DFT results

Compound	Symmetry	System	expt.	Method	Remark	Result
silver mercuric iodide	I$\bar{4}$2m	Zn$_{Hg}$ center, 1 out of 8	Ag2HgI4 (I-4): band gap 2.45 eV (nanostructure, diffuse reflectance)	RS-DDH	-	computed widest band gap in the vicinity of the Fermi level 2.855 eV; computed HOMO-LUMO gap 2.855 eV
Zr$_3$Fe$_2$Cu	P4/mmm	-	-	DFT-LDA	doubtful: the average over energy may be far from the value at the Fermi level itself, and can even change the other way	density of states N(E) averaged over approximately E$_F$ ± 0.4 eV 0.879 states/eV per atom
TiAl3-type TaPd$_3$	-	Re$_{Pd}$ center (site 2 of 2), 6.67% Re-doped	-	HSE	-	density of states N(E) averaged over approximately E$_F$ ± 0.4 eV 0.367 states/eV per atom
BaZnIn$_3$	I4mm	B$_{i}^{0}$ center, calculated in a cell of 25 atoms	-	r²SCAN	-	density of states N(E) averaged over approximately E$_F$ ± 0.4 eV 0.312 states/eV per atom
PdIn	-	slab cut parallel to the (001) plane, ~10 Å thick	-	GGA-PBEsol	-	cell length a 5.193 Å; cell parameter along the b axis 5.193 Å; average distance from each atom to its closest neighbor 2.689 Å; separation of the outermost nuclei along the surface normal 8.643 Å
Cu$_8$Au	Immm	-	-	BEEF-vdW	doubtful: it includes the strain energy of another functional's geometry	E$_{form}$ 0.0 eV/atom
Pd$_2$AgSn$_4$	R$\bar{3}$m	-	-	GGA-PBEsol	-	elastic tensor component C$_{44}$ 32.58 GPa; ν$_{VRH}$ 0.370; aggregate compressional wave velocity V$_P$ 3.755 km/s; S-wave velocity of the polycrystalline material 1.706 km/s; Debye temperature (elastic) 205.7 K
ZrTi3Se8	R-3m	sheet, 2 layers	-	rVV10	-	density of states N(E) averaged over approximately E$_F$ ± 0.2 eV 0.182 states/eV per atom
manganese aluminum	P4/mmm	Hf$_{Mn}$ center, 1 out of 16	-	r²SCAN	-	density of states N(E) averaged over approximately E$_F$ ± 0.4 eV 0.514 states/eV per atom; spin polarization P close to the Fermi level -40.04 %; total spin magnetic moment of the cell 39.25 μB; largest atomic spin magnetic moment 2.970 μB
AlCl3	-	sheet	-	DFT-LDA	-	electron affinity 2.6 eV
Y$_3$BiTe$_2$	C2/m	Sc$_{Y}$ center (site 2 of 2), 1 out of 15	-	GGA-PBEsol	-	cell length a 7.481 Å; cell parameter along the b axis 12.96 Å; cell parameter along the c axis 4.333 Å; average distance from the dopant site to its 6 nearest neighbors 2.971 Å; relative change in volume per atom -0.838 %
CsBiN	C2/m	C$_{N}$ center, 1 out of 8	-	PET-OMAD-S (machine-learned potential)	-	substitution energy 0.0 eV
Mg$_2$Pd$_4$AuBi (11$\bar{2}$0) surface	R$\bar{3}$m	film thickness 11.3 Å	-	r²SCAN	-	average distance from each atom to its closest neighbor 2.701 Å; separation of the film's two opposite outermost atomic planes 10.06 Å; closest atom–atom distance 2.631 Å
niobium hemicarbide (010) surface	Pnma	film thickness 4.6 Å	-	HSE	doubtful: it includes the strain energy of another functional's geometry	surface energy σ 3.2 J m-2
orthorhombic platinum monosilicide	-	Cu$_{Pt}$ center, 6.25% Cu-doped	-	r²SCAN	-	cell length a 5.590 Å; cell parameter along the b axis 3.605 Å; cell parameter along the c axis 5.945 Å; average distance from the dopant site to its 10 nearest neighbors 2.630 Å; relative change in volume per atom -0.663 %
Ru$_6$Pt	R$\bar{3}$m	-	-	GGA-PBEsol	-	density of states N(E) averaged over approximately E$_F$ ± 0.2 eV 1.088 states/eV per atom; Hill-averaged shear modulus G$_H$ 191.1 GPa; E$_{Hill}$ 481.0 GPa; elastic tensor component C$_{11}$ 631.6 GPa; elastic tensor component C$_{12}$ 210.6 GPa; elastic tensor component C$_{13}$ 165.5 GPa